When trigonal Ti3MoSi2 [P-3m1] is calculated with r²SCAN, the volume per atom is 14.8 Å^3/atom.
We ran vdW-DF-cx on tetragonal NaAlSi [P4/nmm] and found that its volume per atom is 20.9 Å^3/atom. Experimentally, it has a volume of 21.03 Å³/atom (diffraction).
We ran GGA-PBEsol on hexagonal V4Ni3 [P6/mmm] and found that its density of states N(E) averaged over approximately E_F ± 0.2 eV is 1.027 states/eV per atom, its Hill shear modulus is 135.6 GPa, its Young's modulus (Voigt–Reuss–Hill average) is 339.4 GPa, its C11 is 442.5 GPa, its C12 is 128.5 GPa and its C13 is 121.1 GPa.
We ran r²SCAN on Sc6AlGaO2 [Fmmm] (-0.5% uniaxial strain along [010]) and found that its volume per atom is 16.9 Å^3/atom.
When rhombohedral OsBi6O12 [R-3] (12 GPa) is calculated with OFR2, the computed bandgap energy is 0.00 eV.
We ran r²SCAN on monoclinic Lu2Si2S7 [C2/m] and found that its Hill shear modulus is 30.14 GPa, its Young's modulus (Voigt–Reuss–Hill average) is 78.56 GPa, its Poisson's ratio (Voigt–Reuss–Hill average) is 0.303, its longitudinal wave speed c_L in a polycrystal is 5.147 km/s and its transverse wave speed c_T in a polycrystalline solid is 2.736 km/s.
When monoclinic MnAu6Ag2 [C2/m] (biaxial ε_∥ = -2.4%, (100) plane) is calculated with r²SCAN, the distance from silver to the furthest atom in its first coordination sphere is 3.039 Å and the ε_zz (z normal to the (100) plane) is 3.627 %.
We ran r²SCAN on triclinic AgAu5In4Sb4 [P-1] (6 GPa) and found that its volumetric strain is -6.922 %.
When InN [F-43m] is calculated with PBEsol+D3(BJ), the computed bandgap energy is 0.00 eV. When it is measured, the band gap is 0.61 eV (zincblende, direct).
When tetragonal ZrNbMn2 [P4/mmm] is calculated with SevenNet-0 (machine-learned potential), the volume per atom is 15.2 Å^3/atom.
We ran GGA-PBEsol on VCo3 [Pm-3m] and found that its formation energy is -0.22 eV/atom.
When orthorhombic BaSr2Ag4 [Immm] is calculated with HSE, the computed bandgap energy is 0.00 eV.
When GdSn3 [Pm-3m] is calculated with r²SCAN (remark: not the ground state), the net magnetization is 1.74 μB/atom.
When tetragonal FePt3Pd12 [P4/mmm] is calculated with GGA-PBEsol, the density is 13.76 g/cc, the mean nearest-neighbour distance is 2.713 Å, the a-axis lattice constant is 3.865 Å, the unit cell dimension c is 15.49 Å and the mean distance d_avg of the 12 nearest atoms from the Pd site is 2.735 Å.
We ran GGA-PBEsol on hexagonal La2Se2HF [P-6m2] and found that its ε(0) is 16.3.
When orthorhombic Al8N2P4SbAs [Fmm2] (+4.5% uniaxial strain parallel to [001]) is calculated with WC, the density of states N(E) averaged over approximately E_F ± 0.4 eV is 0.095 states/eV per atom.
We ran r²SCAN on cubic Rh7Cd [Fm-3m] and found that its density is 12.10 g/cc, its mean nearest-neighbour distance is 2.724 Å, its a-axis lattice constant is 7.704 Å and its mean distance d_avg of the 12 nearest atoms from the Cd site is 2.724 Å.
When tetragonal PtCuAl6 [P4/mmm] (12 GPa) is calculated with r²SCAN, the density of states N(E) averaged over approximately E_F ± 0.2 eV is 0.325 states/eV per atom.
When C18H4Cl4As4S4 [P-1] is calculated with LDA, the volume per atom is 14.6 Å^3/atom.
When monoclinic Cr2ZrS4 [C2/m] (FM) is calculated with r²SCAN, the computed bandgap energy is 0.00 eV.
We ran M06-SX on Cu2CrSe4 [P-42m] and found that its computed bandgap energy is 1.03 eV.
We ran GGA-PBEsol on hexagonal BaSb [P-62m] and found that its C44 is 20.59 GPa, its Poisson's ratio (Voigt–Reuss–Hill average) is 0.300, its longitudinal wave speed c_L in a polycrystal is 3.125 km/s, its transverse wave speed c_T in a polycrystalline solid is 1.670 km/s and its elastic-constant Debye temperature T_D is 160.2 K.
We ran r2SCAN+D3(BJ) on rhombohedral zirconium(II) iodide [R3m] and found that its formation energy is -1.27 eV/atom. As measured, ZrI2 (phase not stated) has a formation enthalpy of -259.41 kJ/mol (298 K).
When Ba2SrAg3In9 [Fmm2] is calculated with PET-MAD-S 1.6 (machine-learned potential), the Hill shear modulus is 21.16 GPa, the Young's modulus (Voigt–Reuss–Hill average) is 54.98 GPa, the Poisson's ratio (Voigt–Reuss–Hill average) is 0.299, the longitudinal wave speed c_L in a polycrystal is 3.285 km/s, the transverse wave speed c_T in a polycrystalline solid is 1.757 km/s and the elastic-constant Debye temperature T_D is 192.9 K.
We ran mBJ on tetragonal yttrium orthoniobate (biaxial ε_∥ = +2%, (001) plane) and found that its computed bandgap energy is 4.55 eV. In the lab, unstrained YNbO4 (C2/c) shows an optical gap of 4.3 eV (luminescence excitation spectrum).
We ran PET-OMAD-S (machine-learned potential) on cubic La2AsSb [Fd-3m] and found that its bulk modulus B_0 is 70 GPa.
When tetragonal MnPtNi2 [P4/mmm] is calculated with GGA-PBEsol, the density of states N(E) averaged over approximately E_F ± 0.2 eV is 1.064 states/eV per atom, the avg. Fermi velocity v_F is 2.737 10⁵ m/s, the spin polarisation near the Fermi level is 16.87 %, the maximum site-projected spin moment is 3.276 μB, the MCA energy (positive for easy-axis anisotropy) is 0.603 meV per atom and the MAE density (easy axis if positive) is 7.986 MJ/m³.
When tetragonal SbGaO2Se [P4mm] is calculated with HSE, the volume per atom is 16.4 Å^3/atom.
When Ca4Sn2S3O5 [Pm] is calculated with GGA-PBEsol (remark: doubtful), the directionally averaged hole effective mass (harmonic mean) is 0.778 m_0.
When rhombohedral bismuth iron oxide [R-3c] is calculated with GGA-PBEsol, the density of states N(E) averaged over approximately E_F ± 0.2 eV is 0.675 states/eV per atom, the spin polarisation near the Fermi level is -60.54 % and the maximum site-projected spin moment is 2.642 μB. Experiment gives BiFeO3 (R3c) an ordered moment of 3.8 μB (for Fe, approximate).
When triclinic C14H12O8S4 [P-1] is calculated with r2SCAN+D4, the computed bandgap energy is 0.93 eV.
When Ni3In [P63/mmc] is calculated with HSE, the net magnetization is 0.39 μB/atom.